DFT results

[DFT (LDA)] ordered Hg0.5Zn0.5Te in P3m1, trigonal, +0.5% uniaxial strain along [0001]: cell volume per atom = 29.9 A^3/atom
[rev-vdW-DF2] Ge2BiSb3Se8 in Cm, monoclinic: cell volume per atom = 25.4 A^3/atom
[DFT-PBE] filled skutterudite Co4NaSb12: cell volume per atom = 22.7 A^3/atom
[DFT-PBEsol] intermetallic LaYAu2Bi4 in P4mm, tetragonal: cell volume per atom = 26.1 A^3/atom
[DFT-PBE] NbTa3P4 in Pm, +2.4% uniaxial strain along [100]: cell volume per atom = 16.4 A^3/atom
[r2SCAN+D3(BJ)] ZrWS2Se2 in Pm, monoclinic: cell volume per atom = 21.3 A^3/atom
[DFT (r2SCAN)] Nb2Ta2CN3 in I4/mmm, tetragonal, at 10 GPa: cell volume per atom = 10.5 A^3/atom
[DFT-PBEsol] ordered Hf0.5Ti0.5O2 in P2_1/c, monoclinic, +1% uniaxial strain along [100]: cell volume per atom = 11.4 A^3/atom
[DFT-PBE] intermetallic Cu2CdSn in P-6m2, hexagonal, -1.2% biaxial strain in the (11-20) plane: cell volume per atom = 19.0 A^3/atom
[MACE-MPA-0 (machine-learned potential)] ScNbH2 (scandium niobium hydride) in Pmmm, orthorhombic, +1.6% uniaxial strain along [100]: cell volume per atom = 11.6 A^3/atom
[RPBE+D3] zinc-blende GaAs in F-43m: cell volume per atom = 23.6 A^3/atom; vs lab value: volume 22.59 Å³/atom (diffraction)
[BLYP] Nb2CrSe4 (niobium chromium selenide) in C2/m, monoclinic, +1% uniaxial strain along [100] (remark: doubtful): cell volume per atom = 20.7 A^3/atom; vs lab value: unstrained Nb2CrSe4 (C2/m): volume 19.17 Å³/atom (diffraction)
[PET-OMAD-S (machine-learned potential)] YGa2AlN4 (yttrium gallium aluminum nitride) in Pm, monoclinic, -0.8% biaxial strain in the (001) plane: cell volume per atom = 12.5 A^3/atom
[DFT-PBEsol] YbTiWO6 in P4mm: cell volume per atom = 12.5 A^3/atom
[DFT-PBE] ZrTi2NbSi8 (zirconium titanium niobium silicide) in Pm, monoclinic, -2% uniaxial strain along [100]: cell volume per atom = 15.0 A^3/atom
[DFT-PBEsol] InGaAlP3 (indium gallium aluminum phosphide) in P3m1, trigonal: cell volume per atom = 21.9 A^3/atom
[DFT-PBEsol] MgTiO3 (magnesium titanium oxide) in Imma, orthorhombic: cell volume per atom = 10.1 A^3/atom; vs lab value: MgTiO3 (R-3): volume 10.26 Å³/atom (diffraction)
[rigid-ion Morse (force field)] Sr2ZrO4 (strontium zirconium oxide) in Pbam, orthorhombic, +1% biaxial strain in the (010) plane: cell volume per atom = 15.6 A^3/atom
[EAM (force field)] Fe3Co8Pd in P2/m, -2% biaxial strain in the (010) plane: cell volume per atom = 11.5 A^3/atom
[DFT-PBEsol] ordered GeS0.5Te0.5 in Pm, monoclinic, +2% biaxial strain in the (001) plane: cell volume per atom = 25.0 A^3/atom
[PET-OMat-S (machine-learned potential)] CrMnO3 (chromium manganese oxide) in R3, rhombohedral: cell volume per atom = 10.5 A^3/atom
[SevenNet-0 (machine-learned potential)] Mg7MnAs4 in P-42m, at 3 GPa (remark: doubtful: it relaxed to a cell whose proportions differ from the given one's by over 8%): cell volume per atom = 21.2 A^3/atom
[DFT-PBEsol] ordered Si0.5Ge0.2Sn0.3 in R3m, rhombohedral: cell volume per atom = 24.4 A^3/atom
[SevenNet-l3i5 (machine-learned potential)] PtPdSi in P-62m: cell volume per atom = 14.7 A^3/atom
[DFT-PBEsol] NiCoGeSi in Pmc2_1, orthorhombic: cell volume per atom = 12.3 A^3/atom
[MACE-MPA-0 (machine-learned potential)] KBiSn2O6 (potassium bismuth tin oxide) in Pmm2, orthorhombic: cell volume per atom = 14.2 A^3/atom
[DFT-PBEsol] intermetallic MgPtAgGa in F-43m, cubic: cell volume per atom = 15.9 A^3/atom
[SevenNet-0 (machine-learned potential)] intermetallic Ti3Cu2Al in Pmmn, orthorhombic, +2.4% uniaxial strain along [010]: cell volume per atom = 15.1 A^3/atom
[DFT-PBE] Ta5NbN3 (tantalum niobium nitride) in Cm, monoclinic, +2% biaxial strain in the (001) plane: cell volume per atom = 13.8 A^3/atom
[DFT-PBEsol] Ca3GeP in Pm-3m, cubic: cell volume per atom = 30.3 A^3/atom
[DFT-PBE] ReSTe in F-43m, cubic, +1.5% biaxial strain in the (001) plane: cell volume per atom = 22.4 A^3/atom; vs lab value: unstrained ReSTe (F-43m): volume 21.19 Å³/atom (diffraction)
[DFT-PBE] intermetallic NbCr in R-3m, rhombohedral: cell volume per atom = 15.4 A^3/atom